Simulation summary

Formula	Space group	System	Theory	Result	experiment
LaCuIn3(100) surface	I4mm, #107	t_film = 4.5 Å	GGA-PBEsol	surface energy 0.96 J/m^2	-
La3RhAl3Sn2	P-62m	(10-10) surface, 19.3 Å film	SevenNet-0 (machine-learned potential)	surface energy 0.76 J/m^2	-
Pt8In	I4/mmm	(100) surface, 16.8 Å film	HSE12s	E_vac − EF 5.10 eV	-
AuSn2Sb	R-3m	neutral Au-on-Sn antisite, 28-atom cell, from the pure elements	PET-OMat-S (machine-learned potential)	formation energy 0.32 eV	-
Ca3N2	P-3m1	(11-20) surface, 9.6 Å film	WC	IP 2.08 eV	-
V5Ga3(100) surface	I-4m2, #119	t_film = 9.1 Å	r²SCAN	surface energy 2.38 J/m^2	-
CaPd7	Fm-3m	Au substituting for Pd (next to 12 Pd), 1 in 28	GGA-PBEsol	electronic density of states near the Fermi level (within about 0.4 eV) 1.131 states/eV per atom	-
MgScNiCu	F-43m	(110) surface, 6.6 Å film	HSE	E_vac − EF 3.61 eV	-
Mg3Sn2ZnO6	Pm, #6	Se_O (next to 1 Mg and 3 Sn), on 1 of 24 sublattice sites	LDA	calculated largest gap near EF 1.090 eV; calculated HOMO-LUMO gap 1.090 eV	-
Mg2Cd3Se5	I-4m2, #119	Bi_Se (site 1 of 3), on 1 of 25 sublattice sites	mBEEF	total magnetization of the cell 1 μ_B; max. atomic spin moment ms 0.266 μ_B	-
AgSbTe2	C2/m	(010) surface, 4.3 Å film	HSE	calculated VBM–CBM gap 1.21 eV	bulk AgSbTe2 (alloy, Fm-3m): optical gap 0.38 eV (295 K, infrared diffuse reflectance onset)
MgIn5Se8	I-4m2, #119	-	r2SCAN+SOC	electronic density of states near the Fermi level (within about 0.4 eV) 0.213 states/eV per atom	-